DFT results

compound  symmetry  system  functional  remark  result  measured
trigonal BaIrSiO6  P312  +2% uniaxial strain along [11-20]  GGA-PBEsol  doubtful; without LO-TO splitting  top optical phonon 733 cm-1  -
rhombohedral tungsten(IV) sulfide  -  -  rev-vdW-DF2  -  lowest optical phonon at the zone centre (negative if imaginary) 290.9 cm⁻¹; mean lattice thermal conductivity at 300 K 119.9 W/(m K); lattice thermal conductivity across the c axis at 300 K 178.3 W/(m K); mean lattice thermal conductivity at 300 K with a single isotope of each element 164.7 W/(m K)  WS2 (P63/mmc): thermal conductivity 53 W/(m K) (bilayer), thermal conductivity 124 W/(m K) (in the basal plane, 295 K)
tetragonal InB3As4  P-4m2  -  GGA-PBEsol  -  lattice constant a 3.533 Å; lattice constant c 10.59 Å; density 5.614 g/cm³; mean distance to the nearest neighbour 2.159 Å  -
monoclinic molybdenum diphosphide  C2/m  +3% biaxial strain in the (001) plane  r2SCAN meta-GGA  -  density of states within about 0.2 eV of the Fermi level 0.309 states/eV per atom; energy relative to the unstrained cell 26.42 meV/atom; mean in-plane stress, positive in tension 8.993 GPa  -
monoclinic AgCuAl2  Cm  -  r2SCAN meta-GGA  -  density of states within about 0.2 eV of the Fermi level 0.302 states/eV per atom; mean Fermi velocity 9.502 10⁵ m/s; Drude plasma energy (mean over directions) 7.733 eV; resistivity times mean free path, ρλ (mean over directions) 9.196 10⁻¹⁶ Ω m²  -
rhombohedral YZnPO  R-3m  -  PET-MAD-S 1.6+D3(BJ) (machine-learned potential)  -  lowest optical phonon at the zone centre (negative if imaginary) 91.19 cm⁻¹  -
monoclinic ordered InSe0.5S0.5  P2/m  -  PET-OMAD-S (machine-learned potential)  doubtful: it relaxed to a cell whose proportions differ from the given one's by over 8%  shear modulus (Hill average) 17.91 GPa; Young's modulus (Hill average) 44.84 GPa; Poisson's ratio (Hill average) 0.252; longitudinal speed of sound in a polycrystal 3.049 km/s; transverse speed of sound in a polycrystal 1.756 km/s; elastic Debye temperature 200.3 K  -
orthorhombic Pb2Nb2O7  Cmc21  -  SevenNet-0 (machine-learned potential)  -  volume 15.1 Å³/atom  -
PbZn4S4Te  R3m  -  DFT-LDA  doubtful: it includes the strain energy of another functional's geometry  energy of formation -0.59 eV/atom  -
RuPdGaAl  F-43m  -  OFR2  -  density of states within about 0.2 eV of the Fermi level 0.379 states/eV per atom; mean Fermi velocity 4.724 10⁵ m/s  -
tetragonal Hf3TiCN2  I4mm  -  SG4  -  density of states within about 0.2 eV of the Fermi level 0.490 states/eV per atom  -
AgTlSnF6  P312  -  GGA-PBEsol  -  energy of formation -2.01 eV/atom  -
tetragonal CaMgGe2Al  I-4m2  -  r2SCAN meta-GGA  -  density 3.733 g/cm³; mean distance to the nearest neighbour 2.777 Å; lattice constant a 4.239 Å; lattice constant c 11.72 Å; mean distance from the Ge site to its 5 nearest neighbours 2.657 Å  -
monoclinic Nb2Mo2CN3  Pm  -  r2SCAN+D3(BJ)-ATM  -  calculated band gap 0.00 eV  -
trigonal BaSi2  P-3m1  -1.2% uniaxial strain along [0001]  r2SCAN meta-GGA  -  mean transverse strain 0.195 %  -
tetragonal SrAuCuSi2  I-4m2  +0.8% uniaxial strain along [001]  GGA-PBEsol  -  volume 18.2 Å³/atom  -
rhombohedral magnesium carbodiimide  R-3m  +1% biaxial strain in the (11-20) plane  HSE06 hybrid DFT  -  calculated smallest direct gap 5.886 eV; energy relative to the unstrained cell 1.815 meV/atom; mean in-plane stress, positive in tension 2.889 GPa  -
orthorhombic LaTiNO2  I212121  -  r2SCAN meta-GGA  -  volume 12.3 Å³/atom  -
monoclinic BaSr2CaTe4  P2/m  +0.5% biaxial strain in the (100) plane  rev-vdW-DF2  -  energy relative to the unstrained cell 0.358 meV/atom; mean in-plane stress, positive in tension 0.304 GPa  -
tetragonal LaLuV2O8  I-4m2  -  r2SCAN meta-GGA  -  volume 14.0 Å³/atom  -
1T-hafnium(IV) selenide  -  -1.6% uniaxial strain along [1-100]  rev-vdW-DF2  -  lowest optical phonon at the zone centre (negative if imaginary) 96.61 cm⁻¹  -
Au2MgZn  P4/mmm  on the lattice of Au2AgZn  DFT-LDA  doubtful: it relaxed to a cell whose proportions differ from the given one's by over 8%  density of states within about 0.2 eV of the Fermi level 0.250 states/eV per atom; mean Fermi velocity 11.60 10⁵ m/s  -
monoclinic Sn3Te2I2  C2/m  -  rVV10  -  calculated band gap 0.65 eV  -
rhombohedral HfV3S6  R-3  -  HSE03  -  bulk modulus 43 GPa  -